SrRuO3 (C2/m, no. 12) by MACE-MPA-0 (machine-learned potential) → bulk modulus 115 GPa [expt.: SrRuO3 (orthorhombic perovskite, Pnma): bulk modulus = 192 GPa (powder, 300 K, high-pressure XRD equation of state)]
half-Heusler MgAuSn (F-43m, no. 216) by PET-OMAD-S (machine-learned potential) → bulk modulus 72 GPa
simple cubic Bi (Pm-3m, no. 221) by rVV10 → bulk modulus 48 GPa [expt.: Bi (R-3m): bulk modulus = 31.5 GPa (300 K)]
Al3PAs2 (I-4m2) by optB88-vdW → bulk modulus 72 GPa
Pb2SSe (P2/m, no. 10) by PET-MAD-S 1.6 (machine-learned potential) → bulk modulus 52 GPa
AlAs (Fm-3m, no. 225), fixed SnAs cell by PET-OMat-S (machine-learned potential) → bulk modulus 15 GPa [expt.: unstrained AlAs (F-43m): bulk modulus = 74 GPa (X-ray diffraction in a diamond anvil cell)]
Ag2CuSn (P3m1, no. 156) by MACE-MPA-0 (machine-learned potential) → bulk modulus 68 GPa
Cu2GaAlO4 (P-3m1) by SevenNet-l3i5 (machine-learned potential) → bulk modulus 164 GPa
Pb2ZrTiO6 (Amm2, no. 38) by MACE-MPA-0 (machine-learned potential) → bulk modulus 65 GPa [expt.: PbZr0.5Ti0.5O3 (alloy): bulk modulus = 76 GPa (ceramic, sample possibly porous)]
TaMo (Cmmm, no. 65) by r²SCAN → bulk modulus 235 GPa
ZrC (P63/mmc, no. 194) by r²SCAN+rVV10 → bulk modulus 231 GPa [expt.: ZrC (Fm-3m): bulk modulus = 206 GPa (298 K)]
bcc Nb by GGA-PBEsol → bulk modulus 188 GPa [expt.: bulk modulus = 170.3 GPa (bcc)]
Ta5TiC6 (Cmmm, no. 65) by MACE-MPA-0 (machine-learned potential) → bulk modulus 359 GPa
MgCuO3 (R-3, no. 148) by GGA-PBE → bulk modulus 145 GPa
CuSnO2 (P4mm, no. 99) by PBE+D3(BJ) → bulk modulus 38 GPa
SnSiO4 (Cmmm, no. 65) by GGA-PBEsol → bulk modulus 242 GPa